Computed values

Compound	Space group	Case	Functional	Calculated band gap [eV]	expt.
PtCu2	P-3m1	(11-20) surface, 6.7 Å film	PBE	0.00	-
HfZrTi2O8	P1	-	GW (G0W0@PBE)	4.65	-
(1 0 0)-oriented LiAgF<sub>2</sub> surface	Pmn2<sub>1</sub>	film thickness 9.4 Å	HSE06@PBE	2.82	-
(0 1 0)-oriented titanium dioxide-II surface	Pbcn	film thickness 8.4 Å	HSE06	4.13	TiO2 (Pbcn): optical gap = 3.18 eV (nanostructure, roughly, taken as an indirect gap, at an unstated temperature, by EELS and diffuse reflectance, on a nanocrystalline powder)
BiSbSe<sub>3</sub>	R3m	freestanding sheet, 3-layer stack	HSE06	0.54	-
ordered MoS<sub>0.5</sub>Se<sub>1.5</sub>	Cm	-	HSE06@PBE	1.16	-
(11-20)-oriented LuYO<sub>3</sub> surface	P3m1	film thickness 5.4 Å	PBE	2.25	-
(0 0 1)-oriented scheelite-type silver perrhenate surface	-	film thickness 8.5 Å	HSE06@PBE	3.72	-
ilmenite-type LiNbO3	R-3	-	LDA	3.88	LiNbO3 (R3c): band gap = 3.88 eV (UV absorption edge)
ordered MgSn<sub>0.5</sub>Ge<sub>2.5</sub>O<sub>4</sub>	Pm	-	HSE06@PBE	1.70	-
(1 1 0)-oriented CsKSe surface	F-43m	film thickness 14.2 Å	revTPSS	1.97	-
rutile SnO2	P42/mnm	-	AM05	1.03	band gap = 3.6 eV (bulk)
lead selenide	Cmcm	freestanding sheet, 3-layer stack	PBE	1.01	bulk PbSe (cubic, Fm-3m): band gap = 0.27 eV (300 K)
TiPdSi<sub>2</sub>	Pmn2<sub>1</sub>	-	WC	0.00	-
Be<sub>3</sub>ZnSSe<sub>3</sub>	R3m	-	HSE03	3.31	-
(0 1 0)-oriented ordered GaP<sub>0.5</sub>As<sub>0.25</sub>Sb<sub>0.25</sub> surface	Cm	film thickness 6.0 Å	HSE06@PBE	0.72	-